First-principles data

RbLi2H3 (11-20) [P-3m1, no. 164], 6.7 Å film / GGA-PBE (remark: doubtful: the cells may differ in a second way, such as a distortion that only some of them made, so their differences needn't come from the stated change) / conduction band minimum below the vacuum level 0.8 eV
GeBiSbTe4 [R3m, no. 160], 2D slab, 1 layer / HSE06 (remark: doubtful) / conduction band minimum below the vacuum level 4.2 eV
ferroelectric LiTaO3 (11-20) [R3c, no. 161], 7.7 Å film / WC / conduction band minimum below the vacuum level 3.9 eV
alpha-GeS, 2D slab, 2 layers / PBE0@PBE / conduction band minimum below the vacuum level 2.8 eV [experiment: GeS (Pnma): electron affinity = 4.11 eV (photoemission ionisation energy minus band gap)]
MgCl2 [Pmma, no. 51], 2D slab, 1 layer / HSE06 / conduction band minimum below the vacuum level 2.5 eV
Al2NP (11-20) [R3m, no. 160], 3.4 Å film / PBE+D3(BJ) / conduction band minimum below the vacuum level 3.3 eV
CaMnO3 [Pnma], (100) surface, 5.4 Å film / r²SCAN (remark: not the ground state) / conduction band minimum below the vacuum level 4.6 eV
InAlPSb (11-20) [P3m1, no. 156], 8.5 Å film / PBE+D3(BJ) / conduction band minimum below the vacuum level 3.9 eV
KAgBr2 (10-10) [P-3m1, no. 164], 14.7 Å film / GGA-PBEsol / conduction band minimum below the vacuum level 3.3 eV
Ge2AsP, 2D slab / GGA-PBE (remark: doubtful) / conduction band minimum below the vacuum level 3.8 eV
MnVSi2 (100) [P21, no. 4], 4.6 Å film / GGA-PBE / conduction band minimum below the vacuum level 4.4 eV
Sb2Se3 [Pnma, no. 62], 2D slab, 1 layer / PBE+D3(BJ) / conduction band minimum below the vacuum level 4.4 eV [experiment: Sb2Se3 (Pnma): electron affinity = 4.15 eV]
rhombohedral In2O3 (0001), 4.9 Å film / r2SCAN+rVV10 / conduction band minimum below the vacuum level 4.2 eV [experiment: In2O3 (Ia-3): electron affinity = 4.5 eV]
GaAlO3 (0001) [R-3, no. 148], 4.4 Å film / HSE06@PBE / conduction band minimum below the vacuum level 2.6 eV
InGaZnO4 (11-20) [R3m, no. 160], 5.0 Å film / LDA (remark: doubtful: the cells may differ in a second way, such as a distortion that only some of them made, so their differences needn't come from the stated change) / conduction band minimum below the vacuum level 4.9 eV
GaSe, sheet / HSE06+D3(BJ) / conduction band minimum below the vacuum level 3.2 eV
WMoS2Se2 [Cm, no. 8], 2D slab, 1 layer / optB88-vdW (remark: doubtful) / conduction band minimum below the vacuum level 3.7 eV
GaAl2Sb3 (010) [Imm2, no. 44], 19.6 Å film / LAK / conduction band minimum below the vacuum level 3.9 eV
GeSi3 (001) [P2/m, no. 10], 6.8 Å film, hydrogen-capped / HSE06@PBE / conduction band minimum below the vacuum level 3.3 eV
CaSc2CO2 (100) [I4/mmm, no. 139], 3.9 Å film / GGA-PBEsol / conduction band minimum below the vacuum level 1.8 eV
BiP (11-20) [R3m, no. 160], 10.2 Å film / SCAN / conduction band minimum below the vacuum level 4.3 eV
CdS, (11-20)-oriented film, about 8 Å thick / GGA-PBEsol / conduction band minimum below the vacuum level 4.3 eV
SnGeSe2 [Pmc21, no. 26], 2D slab, 2 layers / rSCAN (remark: doubtful) / conduction band minimum below the vacuum level 4.1 eV
Zn5S3Se2 (11-20) [R3m, no. 160], 7.7 Å film / GGA-PBE / conduction band minimum below the vacuum level 3.4 eV